Simulation summary

At the PET-OMAD-S (machine-learned potential) level, orthorhombic titanium trialuminide (Fmmm, #69) shows a Voigt–Reuss–Hill shear modulus of 82.62 GPa, a polycrystalline Young's modulus (Hill) of 194.5 GPa, an elastic constant C$_{11}$ of 186.5 GPa, an elastic constant C$_{12}$ of 79.38 GPa, an elastic constant C$_{13}$ of 42.48 GPa and an elastic constant C$_{33}$ of 202.2 GPa. Experiment gives TiAl3 (tI8, I4/mmm) a shear modulus of 93 GPa (polycrystal, average of single-crystal constants) and a Young's modulus of 215.7 GPa (polycrystal, average of single-crystal constants).
According to DFT-PBEsol, tetragonal Hg1 Mg1 S2 (P$\bar{4}$m2, #115) (-3% strain along the [001] axis, no transverse cell relaxation) has an average nearest-neighbor distance ⟨d$_{NN}$⟩ of 2.447 Å, a shortest S–neighbor distance in the first coordination shell of 2.422 Å and a maximum distance from S to its first-shell neighbors of 2.522 Å.
According to DFT-PBEsol, rutile germanium(IV) oxide (P4$_{2}$/mnm, #136) (under biaxial strain of +0.5% in the (001) plane) has an elastic constant C$_{33}$ of 536.3 GPa, an elastic constant C$_{44}$ of 137.5 GPa, a strain energy per atom of 0.469 meV/atom, a half-trace of the in-plane stress tensor (compression negative) of 1.711 GPa, a Poisson's ratio (Hill) of 0.253 and a v$_{L}$ (polycrystal) of 8.011 km s⁻¹. When unstrained GeO2 (P42/mnm) is measured, the C33 is 599.4 GPa (single crystal, ultrasonics) and the C44 is 161.5 GPa (single crystal, ultrasonics). When unstrained GeO2 (rutile, P42/mnm) is measured, the longitudinal speed of sound is 8.56 km/s (293 K, Hill average of single-crystal elastic constants, ultrasonic pulse). When unstrained GeO2 (tetragonal, P42/mnm) is measured, the Poisson's ratio is 0.26.
At the MACE-MPA-0 (machine-learned potential) level, cubic Cd1 Ni3 P1 (Pm$\bar{3}$m, #221) shows an atomic volume of 15 Å³/atom.
According to DFT-PBEsol, B1 strontium monosulfide (at 8 GPa) has a length of lattice vector a of 5.749 Å, a ρ of 4.185 g/cm^3, an average nearest-neighbor distance ⟨d$_{NN}$⟩ of 2.874 Å, a shortest Sr–neighbor distance in the first coordination shell of 2.874 Å, a maximum distance from Sr to its first-shell neighbors of 2.874 Å and a ΔV/V of -11.01 %. Measurements on SrS (Fm-3m) at ambient pressure find a = 6.019 Å (diffraction). Measurements on SrS (NaCl type, Fm-3m) at ambient pressure find a density of 3.7 g/cm³.
At the DFT-PBE level, cubic potassium fluoride (Fm$\bar{3}$m, #225) shows an atomic volume of 20 Å³/atom. In the lab, it shows a volume of 19.11 Å³/atom (diffraction).
At the DFT-PBEsol level, tetragonal lead(II) titanate (remark: doubtful) shows a cell length c of 4.257 Å. Experiment gives it a = 3.902, c = 4.143 Å (tetragonal perovskite).
According to DFT-r2SCAN, cristobalite-type boron arsenate (under biaxial strain of +1% in the (001) plane) has a strain along the (001) plane normal of -0.820 %.
At the PET-OMAD-S (machine-learned potential) level, tetragonal Nb1 Ta1 (P4/nmm, #129) shows a Voigt–Reuss–Hill shear modulus of 22.23 GPa, a polycrystalline Young's modulus (Hill) of 63.75 GPa, an elastic constant C$_{11}$ of 194.5 GPa, an elastic constant C$_{12}$ of 143.2 GPa, an elastic constant C$_{13}$ of 143.9 GPa and an elastic constant C$_{33}$ of 197.1 GPa.
According to DFT-PBEsol, hexagonal Mo2 N3 Ta1 (P$\bar{6}$2m, #189) has an elastic constant C$_{33}$ of 797.6 GPa, an elastic constant C$_{44}$ of 137.9 GPa, a Drude ħω_p (rms average over x, y and z) of 5.481 eV, a bare in-plane plasma frequency ω$_{p}$,ab of 5.381 eV, an ω$_{p}$ ∥ c of 5.676 eV and a direction-averaged resistivity scaling figure of merit (ρ$_{0λ}$) of 8.157 10⁻¹⁶ Ω m².
According to DFT-PBE, rhombohedral Al2 Li3 (R$\bar{3}$m, #166) has an electronic density of states near the Fermi level (within about 0.2 eV) of 0.193 states/eV per atom.
At the PBE0@PBE level, trigonal As2 O6 Sr1 (P$\bar{3}$1m, #162) (constrained to the SrSb$_{2}$O$_{6}$ lattice) shows a calculated min. direct gap of 3.990 eV.
At the DFT-PBEsol level, hcp rhenium (at 4 GPa) shows a θ$_{D}$ from the mean sound velocity of 407.1 K. Measurements on Re (P63/mmc) at ambient pressure find a Debye temperature of 430 K (low-temperature value).
According to DFT-PBEsol, cubic dilithium oxide (Fm$\bar{3}$m, #225) (under biaxial strain of -2% in the (001) plane) (remark: without LO-TO splitting) has a highest-frequency Γ mode without LO–TO splitting of 570 cm⁻¹. Measurements on unstrained Li2O (antifluorite, Fm-3m) find a highest zone-centre phonon of 520 cm⁻¹ (powder, Raman spectroscopy).
At the DFT-r2SCAN level, zinc blende gallium(III) antimonide ((001)-plane biaxial strain: +2%, cell clamped out of plane) shows a strain energy per atom of 8.928 meV/atom and a half-trace of the in-plane stress tensor (compression negative) of 2.235 GPa.
According to DFT-PBEsol, zinc blende boron nitride (under biaxial strain of -1.5% in the (001) plane) has a lowest ω$_{opt}$(Γ) (< 0 if imaginary) of 1070 cm⁻¹.